DFT results

Mg3FeO4 (Pm-3m) by mBEEF (remark: not the ground state) -> net magnetic moment 0.00 μB per atom
WTiSn<sub>2</sub>S<sub>8</sub> (C2/m) by PET-MAD-S 1.6 (machine-learned potential) -> bulk modulus 40 GPa
GdNi2B2C (I4/mmm) by HSE06 -> density of states within about 0.2 eV of the Fermi level 0.188 states/eV per atom, spin polarisation near the Fermi level 21.47 %, largest spin moment on one atom 7.032 μB
Na<sub>3</sub>Ag<sub>2</sub>AuF<sub>6</sub> (C2/m) by r²SCAN -> mean electron effective mass 1.05 electron masses
Sr<sub>4</sub>CdHgAs<sub>4</sub> (Cm) by AM05 (remark: doubtful: the gap is so narrow that the bands may be inverted) -> hole mass (harmonic mean over directions) 0.146 m_e
AgAlO2 (P63/mmc), +2.25% shear strain between [11-20] and [0001] by LDA -> computed smallest direct gap 2.522 eV
CsMgSbBr<sub>6</sub> (P312) by HISS -> volume 39.7 Å³ per atom
cubic CeO<sub>2</sub> by M05 -> computed band gap 4.44 eV [measured: band gap 3.23 eV (fluorite, diffuse reflectance)]
SnGe (I2<sub>1</sub>2<sub>1</sub>2<sub>1</sub>) by PBEsol -> density of states within about 0.2 eV of the Fermi level 0.073 states/eV per atom
Hf<sub>2</sub>TiSnSe<sub>8</sub> (C2/m) by optPBE-vdW -> density of states within about 0.4 eV of the Fermi level 0.253 states/eV per atom
Mg<sub>2</sub>NiIr (Fm-3m) by PBEsol -> bulk modulus 127 GPa
ZnHgSi<sub>2</sub>O<sub>6</sub> (R3) by mBJ -> hole mass (harmonic mean over directions) 2.019 m_e
BaSrCa<sub>2</sub>Sb<sub>2</sub>O (I4mm), biaxial ε<sub>∥</sub> = -2.4%, (001) plane by PBEsol -> volume 27.4 Å³ per atom
CsSnCO<sub>3</sub>F (P-6m2) by r²SCAN -> density 4.471 g/cm³, mean distance to the nearest neighbour 1.872 Å, lattice constant a 5.379 Å, lattice constant c 4.901 Å, mean distance from the Sn site to its 8 nearest neighbours 2.639 Å
Pd6Te3Se (R3) by TM -> density of states within about 0.4 eV of the Fermi level 0.367 states/eV per atom, energy of mixing from Pd3Te2 and Pd3Se2 in the R32 structure 0.527 meV/atom
B2NP (Pmn21), -0.75% uniaxial strain along [010] by PBEsol -> energy relative to the unstrained cell 0.900 meV/atom, uniaxial stress, positive in tension -4.315 GPa
Nb<sub>2</sub>Ge<sub>3</sub> (I4/mmm) by optPBE-vdW -> density of states within about 0.2 eV of the Fermi level 0.549 states/eV per atom
Ti<sub>4</sub>ZrRh (P4/mmm) by r²SCAN+SOC -> volume 17.3 Å³ per atom
Cd<sub>3</sub>Hg<sub>3</sub>Se<sub>5</sub>Te (P3m1), biaxial ε<sub>∥</sub> = -0.5%, (10-10) plane by N12 -> energy relative to the unstrained cell 0.363 meV/atom, mean in-plane stress, positive in tension -0.302 GPa
CsKLi<sub>2</sub>Te<sub>2</sub> (P-3m1) by LDA -> mean electron effective mass 0.24 electron masses
Mg<sub>4</sub>CdS<sub>5</sub> (I-4m2) by r²SCAN -> lattice constant a 4.038 Å, lattice constant c 28.46 Å, density 2.647 g/cm³, mean distance to the nearest neighbour 2.461 Å
CsKRbBiF<sub>6</sub> (R3) by PBEsol -> elastic constant C44 11.76 GPa, highest zone-centre vibration of the computed cell 430.0 cm⁻¹, Poisson's ratio (Hill average) 0.320, longitudinal speed of sound in a polycrystal 2.943 km/s, transverse speed of sound in a polycrystal 1.513 km/s, elastic Debye temperature 181.4 K
HfSnSe<sub>4</sub> (P-1) by rVV10 -> volume 26.7 Å³ per atom
TaNbVN3 (Amm2) by vdW-DF3-opt1 -> density of states within about 0.2 eV of the Fermi level 0.143 states/eV per atom